First-principles data

compound; space group; case; method; remark; ω_max(Γ) [1/cm]; lab value
CdAg; No. 221; -; SevenNet-l3i5 (machine-learned potential); without LO-TO splitting; 118; -
Cu2AlGaO4; P-3m1; -; PBE; without LO-TO splitting; 747; -
NiBr2; No. 166; +0.8% biaxial strain in the (0001) plane; CHGNet 0.3.0+D3(BJ) (machine-learned potential); without LO-TO splitting; 142; -
Sn2SSe; -; sheet, +1.2% uniaxial strain along a shortest lattice vector; PET-OMAD-S (machine-learned potential); without LO-TO splitting; 266; -
MgCdB4C4; No. 10; -; SevenNet-0 (machine-learned potential); without LO-TO splitting; 1116; -
In4GaBP6; No. 8; -; PET-OMAD-S (machine-learned potential); without LO-TO splitting; 600; -
TiCo2Al; No. 123; -; PBE; without LO-TO splitting; 385; -
RuCo2Si6; No. 164; -; PBEsol; without LO-TO splitting; 387; -
Ta2ZrN3; No. 189; on the lattice of Ta2NbN3; PBE; without LO-TO splitting; 740; -
BaSnZr2O6; No. 25; -; SevenNet-0 (machine-learned potential); without LO-TO splitting; 637; -
chalcopyrite AgAlSe2; I-42d; -; PBE; without LO-TO splitting; 343; -
InScN2; P3m1; -; PET-OMat-S (machine-learned potential); without LO-TO splitting; 557; -
ThHg2; No. 194; -3.6% biaxial strain in the (10-10) plane, other dimensions held; MACE-MPA-0 (machine-learned potential); without LO-TO splitting; 149; -
Ge2PBr; -; free-standing 2D crystal, +1% biaxial strain in its plane; PET-OMAD-S (machine-learned potential); without LO-TO splitting; 365; -
Ge3C; No. 11; -; PET-OMAD-S (machine-learned potential); without LO-TO splitting; 675; -
CsKPdBr4; No. 47; -; r2SCAN+SOC; without LO-TO splitting; 244; -
Si; -; -; Tersoff (force field); without LO-TO splitting; 536; highest zone-centre phonon 521 cm⁻¹ (at room temperature, by Raman spectroscopy)
GeSiO4; No. 65; +2% uniaxial strain along [001]; PET-OMat-S (machine-learned potential); without LO-TO splitting; 833; -
Ag2MgHfSe4; No. 164; -; PET-OMat-S (machine-learned potential); without LO-TO splitting; 252; -
InSbNAs; No. 156; on the lattice of InGaNAs; PBEsol; without LO-TO splitting; 443; -
HgZn3Te4; No. 156; -; SevenNet-l3i5+D3(BJ) (machine-learned potential); without LO-TO splitting; 181; -
HfZr2VO8; No. 38; -; CHGNet 0.3.0 (machine-learned potential); without LO-TO splitting; 673; -
La3ScO4Cl4; No. 107; -; MACE-MPA-0 (machine-learned potential); without LO-TO splitting; 562; -
Ca2TiGeO6; R3; -; MACE-MPA-0 (machine-learned potential); without LO-TO splitting; 668; -